Calculations on body-centered cubic Ag with r2SCAN meta-GGA yield a cell volume per atom of 17.5 Å³/atom. Measurements on Ag (Fm-3m) find a volume of 17.05 Å³/atom (293 K, diffraction).
With r2SCAN meta-GGA, we obtain for HfTiV2O8 (Cmm2, No. 35) a cell volume per atom of 10.7 Å³/atom.
With rev-vdW-DF2, we obtain for Sn3GeO4 (Cm, No. 8) a cell volume per atom of 17.1 Å³/atom.
With MACE-MPA-0 (machine-learned potential), we obtain for Cu5Pt3Ni2 (P2/m, No. 10) a cell volume per atom of 13.0 Å³/atom.